First-principles data

C2NbSi2Zr3 in P3m1, trigonal
functional: r²SCAN
formation enthalpy: -0.80 eV/atom

BiCl6CsPb in P312, trigonal
functional: PBEsol
formation enthalpy: -1.35 eV/atom

CaF8Pb3 in Pm-3m, cubic
functional: rSCAN
remark: doubtful: it includes the strain energy of another functional's geometry
formation enthalpy: -3.01 eV/atom

Mg2S2SeTe3Zn4 in C2, monoclinic
functional: PBEsol
formation enthalpy: -0.73 eV/atom

Ga2InPd2Sc in P-3m1, trigonal
functional: HSE06
remark: doubtful: it includes the strain energy of another functional's geometry
formation enthalpy: -0.74 eV/atom

P2ScZr in P4/mmm, tetragonal
functional: HSE06
formation enthalpy: -1.64 eV/atom

Li2SiTe4Zn in I-42m, tetragonal
functional: PBEsol
formation enthalpy: -0.46 eV/atom

rock-salt NaBr in Fm-3m
functional: PBEsol
formation enthalpy: -1.68 eV/atom
measured: formation enthalpy -361 kJ/mol (compiled standard enthalpy)

Pt2SnSrTi in I-4m2, tetragonal
functional: rVV10
remark: doubtful: it includes the strain energy of another functional's geometry
formation enthalpy: -0.74 eV/atom

CaO6S2 in R3, rhombohedral
functional: PBEsol+D3(BJ)
formation enthalpy: -1.90 eV/atom

O6SnSr2Zr in Pm, monoclinic
functional: r²SCAN
formation enthalpy: -2.87 eV/atom

Ba2CoI6 in C2/m, monoclinic
functional: r2SCAN+rVV10
formation enthalpy: -1.68 eV/atom

O5Sc2Sr3Te in P4/mmm, tetragonal
functional: PBEsol
formation enthalpy: -3.02 eV/atom

Pt3S in Cmcm, orthorhombic
functional: MACE-MPA-0 (machine-learned potential)
remark: doubtful: it relaxed to a cell whose proportions differ from the given one's by over 8%
formation enthalpy: -0.01 eV/atom

Al3AsGaSb3 in P3m1, trigonal
functional: HSE06
formation enthalpy: -0.30 eV/atom

N2NbTi in Pmm2, orthorhombic
functional: r²SCAN
formation enthalpy: -1.43 eV/atom